Calculated properties

Task: estimate the r2SCAN result for GdAl₃Ge (P3m1).
Answer: heat of formation -0.3 eV/atom

Q: What does r2SCAN give for Sr₂Sb₃ (I4/mmm)?
A: The heat of formation is -0.9 eV/atom.

Task: estimate the r2SCAN result for YbZrF₆ (Fm3̄m).
Answer: net magnetic moment μ 0.0 Bohr magnetons per atom

Q: What does r2SCAN+rVV10 give for La₂HfN₂Se₂ (I4/mmm)?
A: The average volume per atom is 20 Å³ per atom.

Task: estimate the r2SCAN+rVV10 result for Na₂W₄O₁₃ (Cm).
Answer: net magnetic moment μ 0.0 Bohr magnetons per atom

Q: What does HSE06 give for AgBiW₂O₈ (I4̄)?
A: The calculated minimum vertical gap between the valence and conduction bands is 4.13 eV, the calculated band gap in the presence of spin-orbit coupling is 3.33 eV, the D_calc is 8.22 g cm⁻³ and the decomposition energy (negative if stable) is 22 meV per atom.

Q: What does PBE give for SrF (P4/mmm)?
A: The net magnetic moment μ is 0.0 Bohr magnetons per atom.

Q: What does r2SCAN give for Li₂GeIrO₆ (Pnn2)?
A: The heat of formation is -1.5 eV/atom.

Task: estimate the PBE result for Nb₃Ni₅Sb₅ (C2).
Answer: D_calc 7.54 g cm⁻³, decomposition energy (negative if stable) -21 meV per atom and cohesive energy (E_coh) 4.78 eV/atom

Q: What does PBE give for CrGeTe₃ (R3̄)?
A: The maximum magnetic moment on an individual atom is 3.02 Bohr magnetons, the saturation magnetic polarisation Js is 0.22 T and the energy change from FM to the most stable non-FM ordering is 1 meV per magnetic atom.
Experiment gives it an ordered moment of 3 μB (layered van der Waals crystal, ferromagnetic, single crystal, for Cr, 10 K, magnetization) and a saturation moment per atom of 0.6 μB (layered van der Waals honeycomb, single crystal, 2 K, isothermal magnetization).

Q: What does r2SCAN give for PmAu₄Zn₂ (I4/mmm)?
A: The average volume per atom is 18 Å³ per atom.

Task: estimate the HSE06 result for ZnSeO3 (Pnma).
Answer: calculated band gap 5.2 eV

Task: estimate the r2SCAN result for Li2NiH6 (Fm-3m).
Answer: heat of formation -0.3 eV/atom

Task: estimate the r2SCAN result for PtF₃ (R3̄).
Answer: K0 43 GPa

Task: estimate the rev-vdW-DF2 result for SiH2BrF (Cmc21).
Answer: D_calc 2.26 g cm⁻³ and decomposition energy (negative if stable) 25 meV per atom

Q: What does r2SCAN+rVV10 give for CuNbS₃ (C2/m)?
A: The net magnetic moment μ is 0.0 Bohr magnetons per atom.

Q: What does r2SCAN+U give for Li₂CrO₂F (P3̄m1)?
A: The spin polarisation of the current along its most favourable direction is 0.0 %, the maximum altermagnetic splitting ΔE_max is 0.00 eV and the mean altermagnetic band splitting is 0.000 eV.

Q: What does r2SCAN give for ZnNiO₂ (I4₁/amd)?
A: The average volume per atom is 9 Å³ per atom.

Task: estimate the DD-r2SCANH with spin-orbit coupling result for Ba₃Si₂B₆O₁₆ (P1̄).
Answer: difference between the lowest direct and fundamental band gaps (E_dir − Eg) in DD-r2SCANH 0.16 eV

Q: What does RPBE give for ReO3-type CaHfF₆ (compare: unasked)?
A: The volume calculated with the RPBE functional is 20.57 Å³ per atom and the RPBE formation energy is -3.805 eV/atom.

Task: estimate the r2SCAN result for Ca₂FeN₂ (C2/m).
Answer: saturation magnetic polarisation Js 0.00 T and energy change from FM to the most stable non-FM ordering -344 meV per magnetic atom

Q: What does r2SCAN give for ZrTiGa (I4/mmm)?
A: The average volume per atom is 19 Å³ per atom.

Q: What does r2SCAN+rVV10 give for olivine-type Na₂ZnCl₄?
A: The net magnetic moment μ is 0.0 Bohr magnetons per atom.

Task: estimate the r2SCAN+rVV10 result for TiSBr (F4̄3m).
Answer: maximum magnetic moment on an individual atom 0.38 Bohr magnetons, saturation magnetic polarisation Js 0.00 T and energy change from FM to the most stable non-FM ordering -4.3 meV per magnetic atom